DFT results

## α-cristobalite GeO2 (P41212), (001) surface, 5.4 Å film
HSE06@PBE results
computed energy band gap: 3.81 eV
observed: bulk GeO2 (rutile, P42/mnm): band gap 4.6 eV (single crystal, spectroscopic ellipsometry)

## CdZnS2 (P3m1), (11-20) surface, 3.9 Å film
HSE06@PBE results
computed energy band gap: 3.74 eV

## HfNbS4 (P2/m), 2D form, 2 layers
optB88-vdW results
computed energy band gap: 0.00 eV

## GaAl3PSb3 (Pm)
PBE0 results
computed energy band gap: 1.81 eV

## AgSe (C2/c), (010) surface, 6.2 Å film
GGA-PBE results
computed energy band gap: 0.00 eV

## CdGeO3 (R-3c), (11-20) surface, 7.9 Å film
HSE06@PBE results
computed energy band gap: 2.44 eV

## WMoC (I-4m2), (100) surface, 4.3 Å film
GGA-PBE results
computed energy band gap: 0.00 eV

## rutile SnO2 (P42/mnm)
r²SCAN results
computed energy band gap: 1.77 eV
observed: band gap 3.6 eV (bulk)

## rhombohedral BN, 2D form, 3 layers
non-SCC DFTB+LJ (tight binding) results
computed energy band gap: 3.94 eV
observed: BN (R3m): optical gap 6.15 eV (film, 1 layer, 4 K, deep-UV reflectance contrast)

## ordered Hf0.5Zr0.5Cl4 (P2)
PBE0 results
computed energy band gap: 5.67 eV

## Hf2CO (R-3m), (10-10) surface, 5.6 Å film
GGA-PBE results
computed energy band gap: 0.00 eV

## Fe2Co2Ni (C2/m)
GGA-PBE results
computed energy band gap: 0.00 eV

## Na3BiO4 (I-42m)
r²SCAN results
computed energy band gap: 2.06 eV
observed: Na3BiO4 (monoclinic, P2/c): band gap 2.61 eV (powder)

## NaLiCO3 (C2/m)
r²SCAN results
computed energy band gap: 4.82 eV

## KLiNb2Se4 (P-3m1)
GGA-PBEsol results
computed energy band gap: 0.64 eV

## diamond (C), (110) surface, 18.9 Å film, hydrogen-capped
SCC-DFTB+LJ (tight binding) results
computed energy band gap: 6.93 eV
observed: bulk C (diamond, Fd-3m): band gap 5.5 eV

## TiTa2NbO8 (Imm2)
GGA-PBEsol results
computed energy band gap: 0.00 eV

## thortveitite-type Mg2As2O7 (C2/m), (110) surface, 10.2 Å film
GGA-PBE results
computed energy band gap: 3.48 eV

## Al3PAs2 (P3m1), (11-20) surface, 5.9 Å film
HSE03 results
computed energy band gap: 0.74 eV

## Ba8Bi2AsP (Amm2)
GGA-PBEsol results
computed energy band gap: 0.00 eV

## ordered Bi2S0.5Se2.5 (C2/m), 2D form, 1 layer
HSE06@PBE results
computed energy band gap: 1.41 eV

## GeGaSbTe4 (R3m), 2D form, 2 layers
rVV10 results
computed energy band gap: 0.00 eV

## LiAg4Cl5 (P-1)
PBE+D4 results
computed energy band gap: 1.27 eV

## ordered AlP0.5Sb0.5 (R3m)
PBE0@PBE results
computed energy band gap: 1.75 eV